Simulation summary

Formula & Symmetry & System & Method & Remark & Result & experiment \\
\hline
InGaPSb & P3m1 & - & r²SCAN+D3(BJ) & - & density of states within about 0.2 eV of the Fermi energy 0.127 states/eV per atom & - \\
CoPd$_{2}$NiGe$_{4}$ & Pm & - & DFT (PBE) & - & density of states within about 0.2 eV of the Fermi energy 0.366 states/eV per atom & - \\
FePd$_{3}$ & Pm$\bar{3}$m & constrained to the FeCo$_{3}$ lattice & WC & - & density of states within about 0.2 eV of the Fermi energy 0.939 states/eV per atom; average Fermi velocity 3.011 10⁵ m/s; spin polarization near the Fermi level -51.25 %; maximum site-projected spin moment 2.864 μ_B & unstrained FePd3 (Cu3Au type, Pm-3m): ordered moment 3.1 μB (for Fe, atomically ordered, neutron diffraction) \\
MoGeSi & Cm & - & DFT (PBE) & - & density of states within about 0.2 eV of the Fermi energy 0.134 states/eV per atom & - \\
zinc blende Sn$_{0.5}$Ge$_{0.5}$ & - & - & AM05 & doubtful & density of states within about 0.2 eV of the Fermi energy 0.034 states/eV per atom & - \\
V$_{2}$FeAu & P4/mmm & - & DFT (PBEsol) & - & density of states within about 0.2 eV of the Fermi energy 1.397 states/eV per atom; average Fermi velocity 2.447 10⁵ m/s; spin polarization near the Fermi level 14.13 %; maximum site-projected spin moment 1.137 μ_B & - \\
In$_{2}$VCS & P$\bar{6}$m2 & - & DFT (r2SCAN) & - & density of states within about 0.2 eV of the Fermi energy 0.448 states/eV per atom; spin polarization near the Fermi level 53.20 %; maximum site-projected spin moment 0.891 μ_B & - \\
ordered GaSb$_{0.5}$As$_{1.5}$ & Imm2 & - & SCAN & - & density of states within about 0.2 eV of the Fermi energy 0.167 states/eV per atom & - \\
NiZnSn$_{8}$ & C222 & (100) biaxial strain, ε = -0.75% & DFT-LDA & doubtful & density of states within about 0.2 eV of the Fermi energy 0.502 states/eV per atom & - \\
BaSrAl$_{7}$Ge & P4mm & - & PBE+D3 & - & density of states within about 0.2 eV of the Fermi energy 0.338 states/eV per atom & - \\
HgZnBiCl & P3m1 & - & DFT (PBE) & - & density of states within about 0.2 eV of the Fermi energy 0.241 states/eV per atom; average Fermi velocity 4.135 10⁵ m/s & - \\
BaMn2As2 & I4/mmm & at 20 GPa & DFT (r2SCAN) & - & density of states within about 0.2 eV of the Fermi energy 0.491 states/eV per atom; spin polarization near the Fermi level -8.59 %; maximum site-projected spin moment 2.161 μ_B & BaMn2As2 (tetragonal ThCr2Si2-type, I4/mmm) at ambient pressure: ordered moment 3.88 μB (for Mn, 10 K, neutron powder diffraction) \\
Mn2SbPb & P-6m2 & - & DFT (r2SCAN) & - & density of states within about 0.2 eV of the Fermi energy 0.370 states/eV per atom; average Fermi velocity 6.843 10⁵ m/s; spin polarization near the Fermi level 15.76 %; maximum site-projected spin moment 3.731 μ_B & - \\
ZrTe$_{2}$ & P6$_{3}$/mmc & - & PBE+D3(BJ) & doubtful & density of states within about 0.2 eV of the Fermi energy 0.329 states/eV per atom & - \\
WRuIrCo & Pmmm & uniaxial [100] strain of +0.75% & DFT (r2SCAN) & - & density of states within about 0.2 eV of the Fermi energy 0.486 states/eV per atom; average Fermi velocity 4.978 10⁵ m/s & - \\
Ni$_{3}$Sn$_{2}$Sb$_{2}$ & C2/m & - & optB88-vdW & - & density of states within about 0.2 eV of the Fermi energy 0.459 states/eV per atom & - \\
TiNbRuCo & P4mm & - & DFT (r2SCAN) & - & density of states within about 0.2 eV of the Fermi energy 0.497 states/eV per atom; average Fermi velocity 3.578 10⁵ m/s; spin polarization near the Fermi level 31.28 %; maximum site-projected spin moment 1.621 μ_B & - \\
Zn$_{2}$PbSn & Pm & under biaxial strain of +2% in the (001) plane, other dimensions fixed & optB86b-vdW & - & density of states within about 0.2 eV of the Fermi energy 0.412 states/eV per atom; average Fermi velocity 10.80 10⁵ m/s; energy relative to the unstrained structure 5.893 meV atom⁻¹; mean in-plane stress (negative in compression) 2.085 GPa & - \\
Li$_{2}$Br$_{3}$ & R$\bar{3}$c & - & DFT (PBEsol) & - & density of states within about 0.2 eV of the Fermi energy 1.044 states/eV per atom & - \\
HfNb$_{3}$WC$_{5}$ & R3m & (0001) biaxial strain, ε = +1% & DFT (PBEsol) & - & density of states within about 0.2 eV of the Fermi energy 0.308 states/eV per atom; energy relative to the unstrained structure 4.118 meV atom⁻¹; mean in-plane stress (negative in compression) 5.902 GPa & - \\
Zn$_{3}$Sb$_{2}$P$_{4}$ & P$\bar{4}$3m & - & DFT (PBEsol) & doubtful & density of states within about 0.2 eV of the Fermi energy 0.202 states/eV per atom & - \\
WGeSi & I4mm & - & DFT (PBE) & - & density of states within about 0.2 eV of the Fermi energy 0.175 states/eV per atom; average Fermi velocity 4.761 10⁵ m/s & - \\
Mn$_{2}$FeSi & Fm$\bar{3}$m & - & DFT (r2SCAN) & not the ground state & density of states within about 0.2 eV of the Fermi energy 0.401 states/eV per atom; average Fermi velocity 4.930 10⁵ m/s; spin polarization near the Fermi level 33.43 %; maximum site-projected spin moment 3.045 μ_B & - \\
MnFe$_{3}$Ni$_{4}$ & I4/mmm & +1.5% [001] uniaxial strain, lateral dimensions fixed & DFT (PBE) & - & density of states within about 0.2 eV of the Fermi energy 0.921 states/eV per atom; spin polarization near the Fermi level -32.46 %; maximum site-projected spin moment 3.043 μ_B; energy relative to the unstrained structure 2.035 meV atom⁻¹; σ (uniaxial, tension positive) 3.925 GPa & - \\